First-principles data

SnMgO2 (space group P4mm) by r²SCAN+D3(BJ) => mean atomic volume 17.2 Å³/atom
rhombohedral Ge1 Mg1 N2 (space group R-3m) by vdW-DF-C09 => mean atomic volume 9.8 Å³/atom
rhombohedral C1 Hf1 N1 V1 (space group R3m), -1.5% biaxial strain in the (0001) plane by DFT (r2SCAN) => mean atomic volume 10.2 Å³/atom
tetragonal CoCuAl2 intermetallic (space group P4/mmm), at 6 GPa by DFT (PBEsol) => mean atomic volume 11.6 Å³/atom
trigonal ordered W0.5Mo0.5N (space group P3m1), -2% biaxial strain in the (10-10) plane by PET-MAD-S 1.6 (machine-learned potential) => mean atomic volume 11.7 Å³/atom
GeSnO4 (space group Cmmm) by DFT (PBEsol) => mean atomic volume 10.8 Å³/atom
Zn2SnSe2Te (space group P3m1), at 1.5 GPa by vdW-DF2 => mean atomic volume 28.5 Å³/atom
trigonal C1 Hf1 N2 Ti2 (space group P3m1) by DFT (PBE) => mean atomic volume 10.6 Å³/atom
B2 NdCd, +1% biaxial strain in the (110) plane by SevenNet-l3i5 (machine-learned potential) => mean atomic volume 29.2 Å³/atom
trigonal Ti2NbMoN4 (titanium niobium molybdenum nitride) (space group P3m1), -0.5% uniaxial strain along [1-100] by SevenNet-l3i5 (machine-learned potential) => mean atomic volume 10.5 Å³/atom
monoclinic CdSnO3 (cadmium tin oxide) (space group C2/m), +2% biaxial strain in the (001) plane by MACE-MPA-0 (machine-learned potential) => mean atomic volume 14.8 Å³/atom
Ge2N2O (space group Cc) by DFT (PBEsol) => mean atomic volume 13.5 Å³/atom; vs experiment: Ge2N2O (Cmc21): volume 13.68 Å³/atom (diffraction)
orthorhombic ordered In0.25Ga0.75N (space group Amm2), -0.5% biaxial strain in the (010) plane by PET-OMat-S+D3(BJ) (machine-learned potential) => mean atomic volume 12.5 Å³/atom
cubic KPbCl3 (potassium lead chloride) (space group Pm-3m) by vdW-DF-cx => mean atomic volume 34.7 Å³/atom
CdZn3Te4 (space group Cm) by DFT (PBEsol) => mean atomic volume 29.5 Å³/atom
trigonal Rb2PtC2 (rubidium platinum carbide) (space group P-3m1) by DFT (PBE) => mean atomic volume 27.2 Å³/atom; vs experiment: volume 26.08 Å³/atom (diffraction)
tetragonal Cs2LiGaCl6 (cesium lithium gallium chloride) (space group P4/mmm) by DFT (PBE) => mean atomic volume 28.7 Å³/atom
trigonal O8 Si2 Sn1 Ti1 (space group P3), P3 order with 50% unlike pairs by MACE-MPA-0 (machine-learned potential) => mean atomic volume 19.5 Å³/atom
HfZrCN (space group P4/mmm) by DFT (PBEsol) => mean atomic volume 12.0 Å³/atom
LaLuY2O6 (space group Pm) by DFT (r2SCAN) => mean atomic volume 14.1 Å³/atom
InGaAsSb (space group Pmm2), at 2 GPa by DFT (PBEsol) => mean atomic volume 22.1 Å³/atom
rhombohedral ordered NiGe0.25Si0.75 (space group R3), +2.4% uniaxial strain along [1-100] by MACE-MPA-0 (machine-learned potential) => mean atomic volume 11.7 Å³/atom
orthorhombic MgSn2O5 (magnesium tin oxide) (space group Cmcm) by PW91 => mean atomic volume 13.9 Å³/atom
tetragonal K2TaNbO6 (potassium tantalum niobium oxide) (space group P4/mmm) by PET-OMat-S (machine-learned potential) => mean atomic volume 13.2 Å³/atom
rhombohedral Cl1 N1 Zn2 (space group R3m), -1% biaxial strain in the (0001) plane by PBE+D3(BJ) => mean atomic volume 16.3 Å³/atom
monoclinic Ge1 O6 Si2 (space group C2) by DFT (r2SCAN) => mean atomic volume 12.9 Å³/atom
monoclinic Cd3 S1 Se2 (space group Cm), -1.5% uniaxial strain along [001] by Stillinger-Weber (force field) => mean atomic volume 26.5 Å³/atom
4H-ZnS (space group P6_3mc), +0.5% biaxial strain in the (0001) plane by DFT-LDA => mean atomic volume 18.8 Å³/atom; vs experiment: unstrained ZnS (4-layer polytype, P63mc): volume 19.81 Å³/atom (diffraction)
CsCl-type LaMg by DFT (r2SCAN) => mean atomic volume 31.3 Å³/atom; vs experiment: volume 31.05 Å³/atom (diffraction)
rhombohedral ordered AlSe0.5S0.5 (space group R3m) by r²SCAN+rVV10 => mean atomic volume 23.3 Å³/atom
TaAl (space group Cmmm) by DFT-LDA => mean atomic volume 16.1 Å³/atom
Co3Pt2Ni3 (space group P-4m2), +1% biaxial strain in the (001) plane by DFT (PBEsol) => mean atomic volume 11.8 Å³/atom